DFT results

cubic Li6ZnCl8 (#225) / MACE-MPA-0 (machine-learned potential) / longitudinal speed of sound in a polycrystal: 4.859 km/s / transverse speed of sound in a polycrystal: 2.738 km/s / elastic Debye temperature: 342.8 K
B1 indium nitride / GFN1-xTB (tight binding) / longitudinal speed of sound in a polycrystal: 5.492 km/s / transverse speed of sound in a polycrystal: 3.140 km/s / elastic Debye temperature: 427.6 K [measured: InN (P63mc): Debye temperature = 660 K (calorimetric, fit over narrow temperature range, heat capacity Debye fit)]
cubic YSn3 (#221) / PET-MAD-S 1.6 (machine-learned potential) / longitudinal speed of sound in a polycrystal: 3.112 km/s / transverse speed of sound in a polycrystal: 1.177 km/s / elastic Debye temperature: 134.3 K [measured: Debye temperature = 210 K (calorimetric)]
CdZnIn4O8 (F-43m) / SevenNet-l3i5 (machine-learned potential) / longitudinal speed of sound in a polycrystal: 5.586 km/s / transverse speed of sound in a polycrystal: 2.763 km/s / elastic Debye temperature: 383.9 K
cubic germanium telluride (#225) / PET-OMat-S (machine-learned potential) / longitudinal speed of sound in a polycrystal: 3.473 km/s / transverse speed of sound in a polycrystal: 2.165 km/s / elastic Debye temperature: 236.8 K [measured: GeTe (R3m): longitudinal speed of sound = 3.3 km/s (polycrystal, resonant ultrasound spectroscopy), transverse speed of sound = 1.8 km/s (polycrystal, resonant ultrasound spectroscopy), Debye temperature = 166 K (calorimetric, low-temperature limit)]
CsCl-type LiPd (#221) / WC / longitudinal speed of sound in a polycrystal: 4.147 km/s / transverse speed of sound in a polycrystal: 2.111 km/s / elastic Debye temperature: 301.2 K
WP (P63/mmc) / DFT-PBEsol / longitudinal speed of sound in a polycrystal: 6.150 km/s / transverse speed of sound in a polycrystal: 3.588 km/s / elastic Debye temperature: 488.7 K [measured: WP (Pnma): Debye temperature = 472 K (single crystal, calorimetric, low-temperature specific heat)]
cubic TaNb3C4 (#221) / SevenNet-0 (machine-learned potential) / longitudinal speed of sound in a polycrystal: 7.232 km/s / transverse speed of sound in a polycrystal: 3.830 km/s / elastic Debye temperature: 566.6 K